Computed values

Co6Pd (C2/m, No. 12), (001) plane strained biaxially by -1.2%
functional: GGA-PBEsol
mean density of states in a window of roughly ±0.2 eV centred on EF: 1.049 states/eV per atom
spin polarisation near the Fermi level: -73.70 %
largest atomic spin magnetic moment: 1.687 Bohr magnetons
average in-plane stress (tensile positive): -4.288 GPa

Al3GaN4 (Pm-3m), at 3 GPa
functional: GGA-PBEsol
volume: 8.5 Å3/atom

Li4AgInSn2 (R-3m)
functional: PET-OMat-S (machine-learned potential)
lowest zone-centre optic mode frequency (negative when imaginary): 51.83 cm^-1

27R-silicon carbide, +2% [1-100] uniaxial strain
functional: GGA-PBEsol
volume: 10.5 Å3/atom
expt.: unstrained SiC (27-layer polytype, R3m): volume = 10.34 Å³/atom (diffraction)

Hf4PtZn (C2/m, No. 12)
functional: DFT-LDA
remark: doubtful: it includes the strain energy of another functional's geometry
enthalpy of formation: -0.47 eV atom⁻¹

Ag7In3 (P3m1, No. 156), +1.6% [0001] uniaxial strain
functional: GGA-PBE
remark: doubtful: the k-mesh, or the interpolation on it, may be too coarse
strain energy: 0.905 meV per atom
stress along the uniaxial loading direction (positive for tension): 0.766 GPa

HfTaZr2Si4 (Pmmm, No. 47)
functional: GGA-PBEsol
theoretical density: 8.040 g/cm^3
mean nearest-neighbor separation: 2.668 Å
cell parameter a: 3.797 Å
b-axis lattice constant: 4.710 Å
lattice constant c: 7.557 Å
average nearest-neighbor distance at the 12-coordinate Zr site: 2.908 Å

ordered CdSe0.5Te0.5 (P3m1, No. 156)
functional: DFT-LDA
remark: without LO-TO splitting
ω_max(Γ): 183 cm^-1

HfTa2Si6 (C222, No. 21)
functional: GGA-PBE
volume: 15.1 Å3/atom

ordered Hg2SnS2.5Te0.5 (P3m1, No. 156), at p = 0.5 GPa
functional: r²SCAN
mean density of states in a window of roughly ±0.4 eV centred on EF: 0.234 states/eV per atom

IrCu (R-3m, No. 166)
functional: r²SCAN
theoretical band gap: 0.00 eV

Nb2Se5 (Pmmn, No. 59)
functional: GGA-PBE
mean density of states in a window of roughly ±0.4 eV centred on EF: 0.412 states/eV per atom

TiMo (Cmmm, No. 65), +0.5% [010] uniaxial strain
functional: PW91+SOC
mean density of states in a window of roughly ±0.2 eV centred on EF: 1.199 states/eV per atom
Fermi-surface average of vF: 4.380 10⁵ m/s

GeSnO4 (Cmmm)
functional: PW91
theoretical lowest direct band-gap energy E_dir: 0.945 eV

body-centered cubic tungsten
functional: GGA-PBE
B0: 304 GPa
expt.: bulk modulus = 323.2 GPa (300 K)

MnBiTe3 (C2/m), +3% shear strain between [001] and [010]
functional: rev-vdW-DF2
largest atomic spin magnetic moment: 2.919 Bohr magnetons
strain energy: 0.037 meV per atom
τ_shear: 0.013 GPa

tetragonal tungsten disilicide, (001) plane strained biaxially by -2.4%
functional: WC
mean density of states in a window of roughly ±0.2 eV centred on EF: 0.099 states/eV per atom
strain energy: 26.64 meV per atom
average in-plane stress (tensile positive): -13.80 GPa

Mg2Fe21Ge6 (Fm-3m, No. 225)
functional: GGA-PBE
enthalpy of formation: 0.17 eV atom⁻¹

W2MoO9 (Cmmm, No. 65), (010) plane strained biaxially by +1%
functional: GGA-PBE
remark: doubtful: the gap is so narrow that the bands may be inverted
CBM effective mass: 0.23 mₑ

w-indium nitride
functional: PW91
volume: 16.3 Å3/atom
expt.: volume = 15.39 Å³/atom (diffraction)

Cd3Sn5O8 (Fmm2, No. 42)
functional: vdW-DF-C09
volume: 17.2 Å3/atom

ordered MoSe0.25Te1.75 (P3m1, No. 156), (0001) plane strained biaxially by +0.5%
functional: DFT-LDA
harmonic mean of the directional hole effective masses: 1.206 mₑ
strain energy: 0.667 meV per atom
average in-plane stress (tensile positive): 0.862 GPa

6H-zinc sulphide, -3% [0001] uniaxial strain
functional: HSE06@PBE
theoretical lowest direct band-gap energy E_dir: 3.142 eV
expt.: unstrained ZnS (6H, P63mc): band gap = 3.84 eV

HfIrSi2 (Pmn21, No. 31)
functional: r²SCAN
remark: doubtful: it includes the strain energy of another functional's geometry
enthalpy of formation: -0.67 eV atom⁻¹